With PBEsol, we obtain for Mg3Zn2CdS3Se3 [P31m] a mean atomic volume of 23.4 Å^3/atom.

Calculations on hcp Li with SevenNet-l3i5 (machine-learned potential) yield a mean atomic volume of 20.1 Å^3/atom. As measured, it has a volume of 21.34 Å³/atom (78 K, diffraction).

Calculations on Na2Zn2AsSb [P4mm] with SevenNet-l3i5 (machine-learned potential) yield a mean atomic volume of 23.0 Å^3/atom.

Calculations on WC [Fm-3m] with PET-MAD-S 1.6 (machine-learned potential) yield a mean atomic volume of 10.3 Å^3/atom. When WC (P-6m2) is measured, the volume is 10.32 Å³/atom (diffraction).

With GFN1-xTB (tight binding), we obtain for WSSe [Cm] a mean atomic volume of 17.9 Å^3/atom.

With PBEsol, we obtain for α-Al2O3 [R-3c] a mean atomic volume of 8.6 Å^3/atom. Experiment gives it a volume of 8.50 Å³/atom (diffraction).

With PBEsol, we obtain for Zn2SSe [R3m] a mean atomic volume of 20.7 Å^3/atom.

With r²SCAN+D3(BJ), we obtain for Mg2Bi3SbO12 [Cmm2] a mean atomic volume of 12.2 Å^3/atom.

Calculations on Li2SnN2 [P-3m1] with PBE yield a mean atomic volume of 10.3 Å^3/atom.

With LDA, we obtain for Rb2MgZnH6 [Fm-3m] a mean atomic volume of 12.1 Å^3/atom.

Calculations on zinc blende CdSe [F-43m] with optB88-vdW yield a mean atomic volume of 30.0 Å^3/atom. Measurements on CdSe (P63mc) find a volume of 28.05 Å³/atom (diffraction).

Calculations on ZnTiAs2S8 [C2] with rev-vdW-DF2 yield a mean atomic volume of 22.3 Å^3/atom.